Computed values

Task: estimate the DFT (LDA) result for B2 RuTi (+3% axial strain in the [001] direction).
Answer: V/N 14 A^3/atom
Experimentally, unstrained RuTi (Pm-3m) has a volume of 14.42 Å³/atom (diffraction).

Task: estimate the DFT-PBE result for face-centered cubic niobium.
Answer: V/N 19 A^3/atom
In the lab, Nb (Im-3m) shows a volume of 18.07 Å³/atom (diffraction).

Q: What does PET-MAD-S 1.6 (machine-learned potential) give for ordered In0.5Al0.5Sb (Cm)?
A: The formation energy from the elements is 0.0 eV/atom.

Task: estimate the PBE+D3 result for InAl3P2As2 (R3m) (at 2 GPa).
Answer: V/N 23 A^3/atom

Task: estimate the DFT-PBE result for Mn2BiSbO6 (R3) ((0001)-layered antiferromagnetic order).
Answer: calculated E_g 0.4 eV

Task: estimate the PET-OMat-S (machine-learned potential) result for rh-indium oxide (+1.5% axial strain in the [11-20] direction).
Answer: V/N 13 A^3/atom
Experimentally, unstrained In2O3 (R-3c) has a volume of 12.61 Å³/atom (diffraction).

Q: What does rVV10 give for IrOsS4 (P2/m)?
A: The DOS within ~0.2 eV of E_F is 0.904 states/eV per atom.

Q: What does DFT-HSE06 give for a sheet of GeBi2Te4 (+2% uniaxial strain along a shortest lattice vector, other dimensions held)?
A: The calculated minimum direct band gap is 1.417 eV.